Computed values

Measurements on Ge (Fd-3m) find a volume of 22.64 Å³/atom (298 K, diffraction).
Task: estimate the PET-MAD-S 1.6 (machine-learned potential) result for diamond-cubic germanium (Fd-3m).
Answer: volume 23.0 Å³/atom

Experiment gives InN (P63mc) a band gap of 0.7 eV (photoluminescence).
Task: estimate the HSE06 hybrid DFT result for InN (P63/mmc).
Answer: calculated smallest direct gap 0.418 eV

Q: What does DFT (PBE) give for K2MgO2 (Immm)?
A: The elastic Debye temperature is 315.4 K.

Task: estimate the MACE-MPA-0 (machine-learned potential) result for GaAlSb2 (F-43m).
Answer: volume 29.9 Å³/atom

Experiment gives Fe3Si (Fm-3m) a formation enthalpy of -93.8 kJ/mol (298 K).
Q: What does DFT (PBEsol) give for triiron silicide (Pm-3n) (remark: doubtful: it includes the strain energy of another functional's geometry)?
A: The formation energy is -0.30 eV/atom.

Task: estimate the r2SCAN meta-GGA result for titanium orthosilicate (Cmmm) (-2% biaxial strain in the (001) plane).
Answer: volume 8.9 Å³/atom

Q: What does PBE+U give for GdFe2SiC (Cmcm)?
A: The volume is 13.4 Å³/atom.

Task: estimate the PET-MAD-S 1.6 (machine-learned potential) result for Rb3Ca2Cl7 (I4/mmm) (+2% biaxial strain in the (110) plane).
Answer: volume 33.1 Å³/atom

Task: estimate the rigid-ion Morse (force field) result for CoZnO2 (P3m1) (+1.5% biaxial strain in the (0001) plane) (remark: not the ground state).
Answer: volume 11.9 Å³/atom

Task: estimate the PET-MAD-S 1.6 (machine-learned potential) result for Cr3C2N (P-62m).
Answer: volume 8.1 Å³/atom

Task: estimate the DFT (PBEsol) result for Ta2Nb5C7 (C2/m) (C2/m order with 48% unlike pairs).
Answer: formation energy -0.65 eV/atom

Q: What does DFT (PBE) give for bct elemental tin (I4/mmm) (started as Immm)?
A: The density of states within about 0.2 eV of the Fermi level is 0.563 states/eV per atom, the mean Fermi velocity is 14.59 10⁵ m/s and the energy relative to the β-tin structure is 20.61 meV/atom.

Task: estimate the DFT (PBE) result for MgCd2Zn5Se8 (P3m1).
Answer: electron effective mass 0.09 m_e

Task: estimate the DFT (PBE) result for ZrMoTi2O8 (C222).
Answer: volume 12.8 Å³/atom

Task: estimate the r2SCAN meta-GGA result for Nb2O5 (Pmmn) (+0.75% biaxial strain in the (010) plane).
Answer: longest distance from O to its first shell of neighbours 2.192 Å and strain normal to the (010) plane -0.606 %

Task: estimate the GW (G0W0@PBE) result for zinc-blende germanium carbide.
Answer: calculated smallest direct gap 3.875 eV

Task: estimate the DFT-LDA result for WTiGe2Si2 (P4mm).
Answer: density of states within about 0.2 eV of the Fermi level 0.344 states/eV per atom

Experimentally, AlP (phase not stated) has a band gap of 2.5 eV (rounded value).
Q: What does HSE06 hybrid DFT give for wurtzite aluminium phosphide (P63mc)?
A: The calculated band gap is 2.75 eV.

Q: What does HSE06 hybrid DFT give for SnTiO2Se (Pmm2)?
A: The calculated band gap is 0.00 eV.

Task: estimate the DFT (PBE) result for Ta3Mo3ZnGe (R3).
Answer: formation energy -0.10 eV/atom

Task: estimate the PBE+D3(BJ) result for Zn2Cd3Sn3O8 (P4mm).
Answer: density 6.147 g/cm³, mean distance to the nearest neighbour 2.166 Å, lattice constant a 4.025 Å, lattice constant c 15.88 Å and mean distance from the Zn site to its 4 nearest neighbours 2.061 Å

Task: estimate the RPBE result for Mn2FeNi3 (Pmmm).
Answer: magnetic moment 1.95 μB/atom

Q: What does rev-vdW-DF2 give for In2PCl (P-6m2)?
A: The calculated smallest direct gap is 0.735 eV.

Task: estimate the DFT-LDA result for a nanosheet of AlGaP2S6.
Answer: calculated smallest direct gap 1.410 eV